Q: What does DFT-LDA give for trigonal Fe9AlZn2 (P-3m1) (remark: doubtful: it includes the strain energy of another functional's geometry)?
A: The energy of formation is 0.02 eV per atom.

Task: estimate the WC result for trigonal CaLaZn2As2 (P-3m1) (remark: doubtful: it includes the strain energy of another functional's geometry).
Answer: energy of formation -0.77 eV per atom

Q: What does DFT (PBEsol) give for Sc4Co (I4/m) (+0.5% biaxial strain in the (100) plane)?
A: The density of states within about 0.2 eV of the Fermi level is 1.212 states/eV per atom, the energy relative to the unstrained cell is 0.237 meV/atom and the mean in-plane stress, positive in tension is 0.393 GPa.

Task: estimate the PET-MAD-S 1.6+D3(BJ) (machine-learned potential) result for trigonal SrRu2O6 (P-31m) (remark: without LO-TO splitting).
Answer: top optical phonon 660 cm⁻¹
In experiments on SrRu2O6 (P-31m), the highest zone-centre phonon is 632.5 cm⁻¹ (layered hexagonal, Ru honeycomb, powder, 300 K, polarized Raman).

Task: estimate the HSEsol result for cubic Ru4NiPd3P4 (P-43m).
Answer: volume 13.4 Å³ per atom

Q: What does Stillinger-Weber (force field) give for tetragonal Zn2Hg3Te5 (I-4m2)?
A: The bulk modulus is 46 GPa.

Task: estimate the evGW@r²SCAN result for monoclinic AlSiTe3 (C2/m) (+0.5% biaxial strain in the (001) plane).
Answer: calculated band gap 1.97 eV

Q: What does SevenNet-l3i5 (machine-learned potential) give for PbIrF6 (R-3)?
A: The volume is 18.4 Å³ per atom.

Q: What does DFT (r2SCAN) give for tetragonal EuTi2Ir2 (I4/mmm) (remark: without LO-TO splitting)?
A: The top optical phonon is 289 cm⁻¹.

Task: estimate the DFT (r2SCAN) result for rhombohedral Mg4ZnSSe4 (R3m).
Answer: density 3.416 g/cm³, mean distance to the nearest neighbour 2.499 Å, lattice constant a 4.121 Å, lattice constant c 50.61 Å and mean distance from the Mg site to its 4 nearest neighbours 2.536 Å

Task: estimate the optB88-vdW result for trigonal Zr2C (dizirconium carbide) (P-3m1) (on the lattice of Ta2C).
Answer: density of states within about 0.2 eV of the Fermi level 0.727 states/eV per atom and mean Fermi velocity 3.406 10⁵ m/s

Task: estimate the BEEF-vdW result for orthorhombic La3GeS2 (Immm).
Answer: calculated band gap 0.00 eV

Q: What does r²SCANh give for cubic Rb2HgSe (Fm-3m) (on the lattice of Cs2HgSe)?
A: The calculated smallest direct gap is 2.596 eV.

Task: estimate the DFT (r2SCAN) result for orthorhombic Si2GeSn (Fmm2) (+1% uniaxial strain along [001]).
Answer: volume 25.5 Å³ per atom

Task: estimate the DFT (PBEsol) result for orthorhombic ZnCd3Te4 (Pmm2).
Answer: lowest optical phonon at the zone centre (negative if imaginary) 32.37 cm⁻¹

Task: estimate the hybrid DFT (HSE06) result for LiLu2RuO6 (P21/c).
Answer: net moment 0.30 μB per atom

Q: What does MS0 give for Mo2SSe2Te (R3m) (-2.4% biaxial strain in the (0001) plane)?
A: The calculated smallest direct gap is 0.986 eV.

Task: estimate the DFT (PBEsol) result for chalcopyrite-type CuPN2.
Answer: lowest optical phonon at the zone centre (negative if imaginary) 119.7 cm⁻¹, mean electronic relative permittivity 6.879, long-wavelength refractive index (mean over directions) 2.623 and birefringence (extraordinary less ordinary index) -0.034

Task: estimate the hybrid DFT (HSE06) result for trigonal Ta4W5 (P-3m1).
Answer: lowest optical phonon at the zone centre (negative if imaginary) 110.0 cm⁻¹

Task: estimate the DFT (PBEsol) result for tetragonal Mo2Al (I4/mmm) (remark: without LO-TO splitting).
Answer: top optical phonon 340 cm⁻¹

Task: estimate the hybrid DFT (HSE06) result for rhombohedral CsLaTe2 (R3m) (+2.4% uniaxial strain along [11-20]).
Answer: lattice constant c 26.91 Å, density 4.944 g/cm³, mean distance to the nearest neighbour 3.394 Å, shortest distance from Cs to its first shell of neighbours 3.834 Å, longest distance from Cs to its first shell of neighbours 3.929 Å and mean transverse strain -0.654 %

Task: estimate the DFT (PBEsol) result for monoclinic Si2C3 (C2/m).
Answer: shear modulus (Hill average) 145.2 GPa, Young's modulus (Hill average) 354.5 GPa, Poisson's ratio (Hill average) 0.220, Vickers hardness (empirical estimate) 21.93 GPa and longitudinal speed of sound in a polycrystal 11.41 km/s

Q: What does DFT (PBEsol) give for rhombohedral CdZn2In2O6 (R3m) (+3% biaxial strain in the (11-20) plane, other dimensions held) (remark: doubtful: two programs disagree under PBEsol)?
A: The energy relative to the unstrained cell is 20.79 meV/atom.

Task: estimate the MACE-MPA-0 (machine-learned potential) result for tetragonal SrMg2Sn2 (I4/mmm) (+2.4% uniaxial strain along [110], other dimensions held) (remark: without LO-TO splitting).
Answer: top optical phonon 218 cm⁻¹

Q: What does SevenNet-0 (machine-learned potential) give for cubic Ca2AgCd (Fm-3m)?
A: The longitudinal speed of sound in a polycrystal is 3.366 km/s, the transverse speed of sound in a polycrystal is 1.726 km/s and the elastic Debye temperature is 191.3 K.

Task: estimate the HISS result for rhombohedral PdAu (R-3m).
Answer: calculated band gap 0.00 eV

Task: estimate the MS0 result for trigonal Ag3HF2 (P-3m1).
Answer: energy of formation -0.55 eV per atom

Task: estimate the AK13 result for rhombohedral Li4HgSb2 (R-3m).
Answer: mean electron mass 0.24 electron masses

Q: What does hybrid DFT (HSE06) give for monoclinic Ta2W2Cu (C2/m) (on the lattice of Ta2W2Mo)?
A: The density of states within about 0.2 eV of the Fermi level is 0.710 states/eV per atom.

Task: estimate the DFT (r2SCAN) result for cubic TiRu3 (Pm-3m).
Answer: volume 14.0 Å³ per atom

Q: What does DFT (r2SCAN) give for MgY2ZrN4 (I-42m) (on the lattice of MgIn2ZrN4)?
A: The lowest optical phonon at the zone centre (negative if imaginary) is 176.2 cm⁻¹, the mean electronic relative permittivity is 6.018, the long-wavelength refractive index (mean over directions) is 2.453 and the birefringence (extraordinary less ordinary index) is 0.059.

Q: What does vdW-DF-C09 give for Pb4SSe2Te (R3m) (remark: doubtful)?
A: The hole mass (harmonic mean over directions) is 0.122 m_e.